Computed values

## La2ZnNiO6 in R-3
evGW@r2SCAN results
calculated E_g: 2.98 eV

## CdZn2O3 in P31m
r2SCAN results
calculated E_g: 0.64 eV

## In2Al2PSbAs2 in Pm
DD-PBE0+SOC results
calculated E_g: 0.97 eV

## Cu2HgSnTe4 in I-42m, under biaxial strain of +2.25% in the (001) plane, other dimensions fixed
r2SCAN0 results
calculated E_g: 1.14 eV

## FeTl3 in P42/mnm
optB88-vdW results
calculated E_g: 0.00 eV

## stannite-type Ag2ZnSnS4, under biaxial strain of +1.5% in the (001) plane, other dimensions fixed
CAM-B3LYP results
calculated E_g: 4.02 eV

## LiBa4CuC2O10 in I-42m, +1.5% axial strain along [100] at fixed cross-section
M06-2X results
calculated E_g: 6.18 eV

## Au2Tl2I3Br5 in P1, under biaxial strain of +3% in the (001) plane, other dimensions fixed
HSE06 results
calculated E_g: 1.25 eV

## Pb7Ge4Si in P3m1
LDA results
calculated E_g: 0.00 eV

## Tl2PdCl3Br in Amm2, +1.6% axial strain along [001] at fixed cross-section
PBEsol results
calculated E_g: 0.73 eV

## La2Ru2SiGe in Imma
HSE06 results
calculated E_g: 0.00 eV

## HfCrSi2C4 in P3m1, on the lattice of HfMoSi2C4
r2SCAN results
remark: doubtful: the gap is so narrow that the bands may be crossed or inverted
calculated E_g: 0.05 eV

## CsZn2 in Imma
r2SCAN+SOC results
calculated E_g: 0.00 eV

## kawazulite (Bi2Te2Se), +3% axial strain along [1-100] at fixed cross-section
LDA results
remark: doubtful: the gap is so narrow that the bands may be crossed or inverted
calculated E_g: 0.12 eV
observed: unstrained Bi2Te2Se (kawazulite, rhombohedral tetradymite-type, R-3m): band gap = 0.3 eV (single crystal, 295 K, infrared reflectance with Kramers-Kronig analysis)

## Ta2Nb2CN3 in Amm2
HSE06 results
calculated E_g: 0.00 eV

## HgCuSe2 in P3m1
HSE06 results
calculated E_g: 0.00 eV

## Cd2SiS4 in I-42m
HSE06 results
calculated E_g: 3.20 eV

## hexagonal-diamond Ge in P63/mmc
M06 results
calculated E_g: 0.86 eV

## TaNbN in P4/nmm
r2SCAN-L results
calculated E_g: 0.00 eV

## BeCu2GeTe3Se in P1
r2SCAN+D3(BJ) results
calculated E_g: 0.18 eV

## ordered InP0.25Sb0.75 in R3m, -1.5% (0001) biaxial strain
LDA results
calculated E_g: 0.00 eV

## TlInMo2O8 in P-3m1
PBEsol results
calculated E_g: 3.92 eV

## Ni6TaSb in Cmmm, keeping the Ni6BiSb lattice
HSE06 results
remark: doubtful: it relaxed to a cell whose proportions differ from the given one's by over 8%
calculated E_g: 0.00 eV

## HfSnO4 in P-421m
PBEsol results
calculated E_g: 2.57 eV